{"compound": "CuNiGaF6", "space_group": "P-31c", "method": "r²SCAN+U", "largest local spin moment inside an integration sphere [μ_B]": 1.73}
{"compound": "Ni2Pt6Sn", "space_group": "C2/m", "method": "r2SCAN meta-GGA", "largest local spin moment inside an integration sphere [μ_B]": 0.93}
{"compound": "K2Ni(CO3)(PO4)", "space_group": "P21/m", "method": "r²SCAN+U", "largest local spin moment inside an integration sphere [μ_B]": 1.30}
{"compound": "Ruddlesden–Popper Sr4Cr3O10", "method": "r²SCAN+U", "largest local spin moment inside an integration sphere [μ_B]": 1.65}
{"compound": "Zr2TiSi2", "space_group": "P4/mbm", "method": "r2SCAN meta-GGA", "largest local spin moment inside an integration sphere [μ_B]": 0.78, "total energy of the lowest non-AM ordering minus that of the lowest AM ordering [meV per magnetic atom]": -55}
{"compound": "PdAu2F8", "space_group": "P21/c", "method": "r2SCAN meta-GGA", "largest local spin moment inside an integration sphere [μ_B]": 1.38, "mean spin-splitting energy over the uppermost 1 eV of the occupied bands [eV]": 0.008, "mean spin-splitting energy over the first 1 eV of the unoccupied bands [eV]": 0.020, "total energy of the lowest non-AM ordering minus that of the lowest AM ordering [meV per magnetic atom]": 1.2}
{"compound": "CuZnAs2O7", "space_group": "P21/c", "method": "r²SCAN+U", "largest local spin moment inside an integration sphere [μ_B]": 0.74, "total energy of the lowest non-AM ordering minus that of the lowest AM ordering [meV per magnetic atom]": -0.3}
{"compound": "Ca2ZrVO6", "space_group": "C2/m", "method": "r²SCAN+U", "largest local spin moment inside an integration sphere [μ_B]": 0.78}
{"compound": "UIrSn", "space_group": "P-62m", "method": "r2SCAN meta-GGA", "largest local spin moment inside an integration sphere [μ_B]": 2.26}
{"compound": "Ba2W3O10", "space_group": "C2/m", "method": "r²SCAN+U", "largest local spin moment inside an integration sphere [μ_B]": 0.40}
{"compound": "CrPt8Cu2", "space_group": "C2/m", "method": "r2SCAN meta-GGA", "largest local spin moment inside an integration sphere [μ_B]": 3.03}
{"compound": "Fe3N", "space_group": "C2221", "lab value": "Fe3N (P6322): ordered moment = 2 μB (powder, for Fe, SQUID magnetometry)", "method": "r2SCAN meta-GGA", "largest local spin moment inside an integration sphere [μ_B]": 2.55, "total energy of the lowest non-AM ordering minus that of the lowest AM ordering [meV per magnetic atom]": -149}
{"compound": "RuSbO4", "space_group": "P21/c", "method": "r2SCAN meta-GGA", "largest local spin moment inside an integration sphere [μ_B]": 0.57, "total energy of the lowest non-AM ordering minus that of the lowest AM ordering [meV per magnetic atom]": -1.4}
{"compound": "SrZnMn(PO4)2", "space_group": "P-1", "method": "r²SCAN+U", "largest local spin moment inside an integration sphere [μ_B]": 4.17}
{"compound": "NaFe2Cl6", "space_group": "C2", "method": "r²SCAN+U+rVV10", "largest local spin moment inside an integration sphere [μ_B]": 3.88, "mean spin-splitting energy over the uppermost 1 eV of the occupied bands [eV]": 0.008, "mean spin-splitting energy over the first 1 eV of the unoccupied bands [eV]": 0.004, "total energy of the lowest non-AM ordering minus that of the lowest AM ordering [meV per magnetic atom]": 0.3}
{"compound": "GdCu2O4", "space_group": "I41/a", "method": "r2SCAN meta-GGA", "largest local spin moment inside an integration sphere [μ_B]": 6.89, "mean spin-splitting energy over the uppermost 1 eV of the occupied bands [eV]": 0.030, "mean spin-splitting energy over the first 1 eV of the unoccupied bands [eV]": 0.066}
{"compound": "NiIn2TiO6", "space_group": "R3", "method": "r²SCAN+U", "largest local spin moment inside an integration sphere [μ_B]": 1.69}
{"compound": "Ta6WFe", "space_group": "I4/mmm", "method": "r2SCAN meta-GGA", "largest local spin moment inside an integration sphere [μ_B]": 1.77}
{"compound": "ZnVP2O7", "space_group": "P-1", "method": "r²SCAN+U", "largest local spin moment inside an integration sphere [μ_B]": 2.27}
{"compound": "Ca2CoSbO6", "space_group": "P21/c", "method": "r²SCAN+U", "largest local spin moment inside an integration sphere [μ_B]": 3.03, "total energy of the lowest non-AM ordering minus that of the lowest AM ordering [meV per magnetic atom]": -6.9}
{"compound": "TaV2Au2", "space_group": "I4/mmm", "method": "r2SCAN meta-GGA", "largest local spin moment inside an integration sphere [μ_B]": 1.82}
{"compound": "LiPdInF6", "space_group": "P42nm", "method": "r2SCAN meta-GGA", "largest local spin moment inside an integration sphere [μ_B]": 1.43, "total energy of the lowest non-AM ordering minus that of the lowest AM ordering [meV per magnetic atom]": -5.2}
{"compound": "TiTaVO6", "space_group": "P42nm", "method": "r²SCAN+U", "largest local spin moment inside an integration sphere [μ_B]": 1.52, "total energy of the lowest non-AM ordering minus that of the lowest AM ordering [meV per magnetic atom]": -2.9}
{"compound": "NbCoRh", "space_group": "Ima2", "method": "r2SCAN meta-GGA", "largest local spin moment inside an integration sphere [μ_B]": 1.22, "total energy of the lowest non-AM ordering minus that of the lowest AM ordering [meV per magnetic atom]": -48}